{"formula": "calcite-type vanadium(III) borate", "sg": "R-3c", "xc": "PBE+U", "net magnetic moment μ [μB per atom]": 0.40, "experiment": "net moment 0.362 μB/atom (from static magnetisation)"}
{"formula": "filled skutterudite CeFe4P12", "sg": "Im-3", "xc": "r²SCAN+rVV10", "net magnetic moment μ [μB per atom]": 0.00}